First-principles data

scheelite-type CaMoO4 in I41/a, +4.5% shear strain between [110] and [001] by evGW0@r2SCAN => theoretical direct band gap 6.090 eV [measured: unstrained CaMoO4 (tetragonal scheelite, I41/a): band gap 3.79 eV (powder, UV-vis diffuse reflectance)]
Pr2O2Se in P-3m1 by MS-B86bl => magnetic moment 0.80 μB/atom
KAsS3 in Immm by HSE06 => theoretical direct band gap 2.459 eV
RuO4 in C2/c, at 1 GPa by HSE06+D3 => theoretical direct band gap 3.840 eV
hexagonal dilithium peroxide, -1.5% biaxial strain in the (10-10) plane by HSE06 => mean atomic volume 7.8 Å³/atom [measured: unstrained LiO (P63/mmc): volume 8.37 Å³/atom (diffraction)]
UPSe in P4/nmm by HSE06 => density of states N(E) averaged over approximately EF ± 0.2 eV 0.287 states/eV per atom, spin polarization near the Fermi level 59.58 %, largest local magnetic moment (spin contribution) 2.362 μB [measured: ordered moment 1.35 μB (for U, 4 K, neutron powder diffraction)]
Au2Ca2AsSb in P3m1 by HSE06 => theoretical electronic band gap 0.00 eV
TaLaN2O in Fmmm, started as C2/m by GGA-PBEsol => mean atomic volume 12.9 Å³/atom